DFT results

Experimentally, TiO2 (anatase, I41/amd) at ambient pressure has a smallest direct gap of 3.5 eV. When pyrite-type titanium dioxide in Pa-3, #205 (at 3 GPa) is calculated with LAK, the calculated E_g^dir is 2.165 eV.

When InGa2AlSb4 in Pm is calculated with PBEsol, the frequency of the lowest Γ-point optical mode (negative values denote imaginary frequencies) is 40.18 1/cm.

When Ag5AuIn2 in C222 (-1.6% uniaxial strain along [010]) is calculated with PBEsol, the calculated energy band gap is 0.00 eV.

We ran PBEsol on PbHgSSe in R3m, #160 (remark: without LO-TO splitting) and found that its highest phonon wavenumber at q = 0 (without LO–TO splitting) is 197 1/cm.

We ran PBEsol on Sn3CO8 in Cmmm, #65 and found that its volume is 10.6 Å3/atom.

We ran PBEsol on PdAu4 in C2/m (+1.5% biaxial strain in the (010) plane) (remark: doubtful) and found that its energy relative to the unstrained structure is 2.785 meV per atom.

Experiment gives unstrained BP (zinc blende, F-43m) a highest zone-centre phonon of 794 cm⁻¹ (300 K, Raman scattering). When zinc-blende BP in F-43m (-1.5% uniaxial strain along [111]) is calculated with PBE+D3(BJ) (remark: without LO-TO splitting), the highest phonon wavenumber at q = 0 (without LO–TO splitting) is 843 1/cm.

When rubidium lithium fluoride (RbLiF2) in C2/c, #15 (+2% uniaxial strain along [100], other dimensions held) is calculated with PBE, the conduction-band effective mass is 0.54 m_e.

We ran PBEsol on ZrTa4W3C8 in R3m (-1.6% biaxial strain in the (0001) plane) (remark: doubtful) and found that its energy relative to the unstrained structure is 9.542 meV per atom.

We ran r²SCAN on ZrN (zirconium nitride) in P63/mmc, #194 (-0.5% biaxial strain in the (11-20) plane) and found that its frequency of the lowest Γ-point optical mode (negative values denote imaginary frequencies) is 180.1 1/cm.

When CdHgSTe in P3m1 (+2.4% uniaxial strain along [0001]) is calculated with r2SCAN+D3(BJ), the energy relative to the unstrained structure is 3.043 meV per atom and the tension-positive uniaxial stress is 1.419 GPa.

When Ta3V7Ge6 in P-62m is calculated with PBEsol, the enthalpy of formation is -0.43 eV per atom.

When lithium iron phosphide (LiFeP) in P4/nmm, #129 (+1.5% uniaxial strain along [110]) is calculated with PBEsol, the N(E) within ~0.2 eV of E_F is 0.511 states/eV per atom, the energy relative to the unstrained structure is 1.759 meV per atom and the tension-positive uniaxial stress is 2.895 GPa.

When SnSi3C4 in P-43m, #215 (+1.6% uniaxial strain along [111]) is calculated with LDA (remark: without LO-TO splitting), the highest phonon wavenumber at q = 0 (without LO–TO splitting) is 791 1/cm.

We ran PET-OMAD-S (machine-learned potential) on titanium niobium aluminum carbide (TiNbAlC) in P-6m2, #187 (+1.6% biaxial strain in the (0001) plane) and found that its energy relative to the unstrained structure is 6.499 meV per atom and its mean in-plane stress σ_∥ (positive = tensile) is 4.520 GPa.

We ran PBEsol on Sr2LuIn in Fm-3m and found that its enthalpy of formation is -0.07 eV per atom.

When GeSiO4 in Cmmm, #65 (-0.8% biaxial strain in the (001) plane) is calculated with PBE, the frequency of the lowest Γ-point optical mode (negative values denote imaginary frequencies) is 182.9 1/cm.

We ran LDA on SnGeSi6 in P-42m and found that its volume is 21.7 Å3/atom.

When copper aluminum hydride (CuAlH4) in Cmmm, #65 is calculated with LDA, the N(E) within ~0.2 eV of E_F is 0.021 states/eV per atom.

We ran HSE03 on a two-dimensional crystal of copper aluminum iodide (CuAlI4) (-0.5% biaxial strain in its plane) and found that its E_vac − E_CBM is 4.20 eV.

We ran PET-OMAD-S (machine-learned potential) on BaBrI in F-43m (at 4 GPa) and found that its polycrystalline shear modulus in the Voigt-Reuss-Hill approximation is 3.17 GPa, its Young's modulus (Voigt–Reuss–Hill average) is 9.28 GPa, its single-crystal elastic constant C11 is 59.05 GPa, its single-crystal elastic constant C12 is 30.80 GPa and its single-crystal elastic constant C44 is 0.31 GPa.

When rubidium nickel sulfide (Rb2Ni3S4) in Fmmm, #69 is calculated with r²SCAN, the volume is 22.3 Å3/atom.

When GaBNSb in R3m, #160 is calculated with SevenNet-0 (machine-learned potential) (remark: without LO-TO splitting), the highest phonon wavenumber at q = 0 (without LO–TO splitting) is 995 1/cm.

We ran PET-OMat-S (machine-learned potential) on TiSiCSn in P3m1, #156 and found that its frequency of the lowest Γ-point optical mode (negative values denote imaginary frequencies) is 67.13 1/cm.

We ran PBEsol on a two-dimensional crystal of HfSSe (+0.5% biaxial strain in its plane) and found that its frequency of the lowest Γ-point optical mode (negative values denote imaginary frequencies) is 107.5 1/cm.

When tungsten molybdenum nitride (W2MoN3) in P-6m2, #187 is calculated with PBE, the lattice parameter a is 2.874 Å, the lattice parameter c is 8.682 Å, the density ρ is 13.52 g/cc and the nearest-neighbor distance averaged over all atoms is 2.177 Å.

When intermetallic TaRuCo2 in P4/mmm, #123 (+3.6% shear strain between [110] and [001]) is calculated with LDA, the N(E) within ~0.2 eV of E_F is 1.008 states/eV per atom, the ⟨v_F⟩ is 3.348 10⁵ m/s, the energy relative to the unstrained structure is 9.837 meV per atom and the shearing stress is 7.171 GPa.

When Be3ZnSSe3 in R3m, #160 is calculated with PET-OMat-S (machine-learned potential), the polycrystalline shear modulus in the Voigt-Reuss-Hill approximation is 45.28 GPa, the Young's modulus (Voigt–Reuss–Hill average) is 112.4 GPa, the single-crystal elastic constant C11 is 139.0 GPa, the single-crystal elastic constant C12 is 41.45 GPa, the single-crystal elastic constant C13 is 35.66 GPa and the single-crystal elastic constant C33 is 148.4 GPa.

When lithium silver fluoride (LiAgF2) in Cm, #8 (-0.8% uniaxial strain along [100]) is calculated with PET-MAD-S 1.6 (machine-learned potential), the energy relative to the unstrained structure is 0.133 meV per atom and the tension-positive uniaxial stress is -0.452 GPa.

When A15 Nb3Ga in Pm-3n (-1.5% uniaxial strain along [001]) is calculated with PBE, the density ρ is 8.387 g/cc, the nearest-neighbor distance averaged over all atoms is 2.635 Å, the shortest bond length from Ga to its first coordination sphere is 2.871 Å, the longest center-to-vertex distance in the Ga coordination polyhedron is 2.899 Å and the mean transverse normal strain is 0.509 %.

We ran PBEsol on magnesium zinc oxide (MgZnO2) in C2/m, #12 (remark: doubtful: it relaxed to a cell whose proportions differ from the given one's by over 8%) and found that its volume is 9.5 Å3/atom.

When LuSiGeTaO8 in I-4m2, #119 is calculated with HSE06, the calculated E_g^dir is 5.319 eV.